{"formula": "PtTiNb2S8", "sg": "P3m1", "case": "+1.2% biaxial strain in the (0001) plane", "xc": "r2SCAN+D3(BJ)", "lattice parameter a [angstrom]": 3.466, "lattice parameter c [angstrom]": 22.59, "theoretical density [g cm⁻³]": 4.841, "mean NN distance [angstrom]": 2.446, "shortest Nb–X distance (X in the first shell) [angstrom]": 2.490, "distance from niobium to the furthest atom in its first coordination sphere [angstrom]": 2.493}
{"formula": "AuLaSrSTe2", "sg": "Cmcm", "case": "-1.6% (001) biaxial strain", "xc": "DFT-r2SCAN", "lattice parameter a [angstrom]": 4.344, "b [angstrom]": 14.42, "lattice parameter c [angstrom]": 11.03, "theoretical density [g cm⁻³]": 6.828, "mean NN distance [angstrom]": 2.792, "shortest Au–X distance (X in the first shell) [angstrom]": 2.613}
{"formula": "Zn4S3Te", "sg": "P3m1", "xc": "DFT-r2SCAN", "lattice parameter a [angstrom]": 3.939, "lattice parameter c [angstrom]": 12.91, "theoretical density [g cm⁻³]": 4.644, "mean NN distance [angstrom]": 2.364}
{"formula": "thortveitite (Sc2Si2O7)", "xc": "DFT-r2SCAN", "lattice parameter a [angstrom]": 6.513, "b [angstrom]": 8.499, "lattice parameter c [angstrom]": 4.688, "theoretical density [g cm⁻³]": 3.386, "mean NN distance [angstrom]": 1.708, "conventional-cell β [°]": 102.8, "observed": "a = 6.503, b = 8.498, c = 4.682 Å (structure refinement, on the paper's own axes), density 3.3 g/cm³ (thortveitite)"}
{"formula": "ZrHf2SSe5", "sg": "Cm", "case": "-1% (001) biaxial strain", "xc": "HSE06+D3", "lattice parameter a [angstrom]": 6.391, "b [angstrom]": 11.06, "lattice parameter c [angstrom]": 6.311, "theoretical density [g cm⁻³]": 6.513, "mean NN distance [angstrom]": 2.596, "shortest Hf–X distance (X in the first shell) [angstrom]": 2.521}
{"formula": "InAl3As4", "sg": "P-43m", "xc": "DFT-r2SCAN", "lattice parameter a [angstrom]": 5.779, "theoretical density [g cm⁻³]": 4.263, "mean NN distance [angstrom]": 2.486}
{"formula": "GaAl3As2Sb2", "sg": "P3m1", "xc": "DFT-r2SCAN", "lattice parameter a [angstrom]": 4.179, "lattice parameter c [angstrom]": 13.79, "theoretical density [g cm⁻³]": 4.331, "mean NN distance [angstrom]": 2.522, "shortest Al–X distance (X in the first shell) [angstrom]": 2.472, "distance from aluminum to the furthest atom in its first coordination sphere [angstrom]": 2.669}
{"formula": "indium gallium aluminum nitride InGaAl2N4", "sg": "I-4", "xc": "DFT-r2SCAN", "lattice parameter a [angstrom]": 4.569, "lattice parameter c [angstrom]": 9.040, "theoretical density [g cm⁻³]": 5.182, "mean NN distance [angstrom]": 1.932, "shortest N–X distance (X in the first shell) [angstrom]": 1.888, "distance from nitrogen to the furthest atom in its first coordination sphere [angstrom]": 2.137}
{"formula": "1T-NbS2", "xc": "r2SCAN+D3(BJ)", "lattice parameter a [angstrom]": 3.371, "lattice parameter c [angstrom]": 5.892, "theoretical density [g cm⁻³]": 4.496, "mean NN distance [angstrom]": 2.473, "S–neighbour distance averaged over the 3 closest atoms [angstrom]": 2.473, "observed": "NbS2 (P-3m1): a = 3.42, c = 5.938 Å (film, 293 K, synchrotron powder XRD); NbS2 (rhombohedral, R3m): density 4.4 g/cm³ (298 K)"}
{"formula": "Zn3CdSe2Te2", "sg": "Cm", "case": "+1.2% (001) biaxial strain", "xc": "DFT-HSE06", "lattice parameter a [angstrom]": 15.98, "b [angstrom]": 4.311, "lattice parameter c [angstrom]": 7.357, "theoretical density [g cm⁻³]": 5.382, "mean NN distance [angstrom]": 2.549, "shortest Cd–X distance (X in the first shell) [angstrom]": 2.668}
{"formula": "silver thallium bismuth oxide Ag3Tl2BiO6", "sg": "C2/m", "xc": "DFT-HSE06", "lattice parameter a [angstrom]": 6.074, "b [angstrom]": 10.51, "lattice parameter c [angstrom]": 6.669, "theoretical density [g cm⁻³]": 8.488, "mean NN distance [angstrom]": 2.133, "conventional-cell β [°]": 107.6}
{"formula": "rubidium magnesium antimonide RbMgSb", "sg": "P4/nmm", "case": "pressure: 1.5 GPa", "xc": "DFT-r2SCAN", "lattice parameter a [angstrom]": 4.811, "lattice parameter c [angstrom]": 8.360, "theoretical density [g cm⁻³]": 3.973, "mean NN distance [angstrom]": 3.154, "shortest Sb–X distance (X in the first shell) [angstrom]": 2.897, "distance from antimony to the furthest atom in its first coordination sphere [angstrom]": 2.897}